NbW2Mo4 (space group Fmmm), (100) surface, 6.3 Å film
functional: r²SCAN
calculated band gap Eg: 0.00 eV

La2Ni2Sn (space group #127), (100) slab, t_film = 7.5 Å
functional: PBEsol
calculated band gap Eg: 0.00 eV

L21 Fe2SnTi
functional: r2SCAN+rVV10
calculated band gap Eg: 0.37 eV

GeHf (space group #225), (001) slab, t_film = 21.5 Å
functional: HSE06
calculated band gap Eg: 0.00 eV
expt.: bulk GeHf (Pnma): band gap 0 eV (metallic, no gap)

Cs2SiZn (space group #63)
functional: HSE06
calculated band gap Eg: 1.05 eV

In2Au4BiSb (space group Amm2)
functional: PBEsol
calculated band gap Eg: 0.00 eV

SeSnTe (space group #12), (110) slab, t_film = 3.8 Å
functional: HSE12s+SOC
calculated band gap Eg: 1.74 eV

BGaNP (space group #156)
functional: HSE06
calculated band gap Eg: 1.38 eV

K2Li2SnTe4, (110)-oriented film, thickness t ≈ 9 Å (ordered-cell indices), S substitution at the outermost Te sites
functional: TM
calculated band gap Eg: 1.77 eV

AlMn2 (space group #69)
functional: rSCAN
calculated band gap Eg: 0.00 eV

ordered Ba0.25Ca0.75Se (space group #123), (110) slab, t_film = 6.1 Å
functional: HSE06
calculated band gap Eg: 3.09 eV

HfMo8Nb2 (space group #12), (001) slab, t_film = 13.7 Å
functional: PBEsol
calculated band gap Eg: 0.00 eV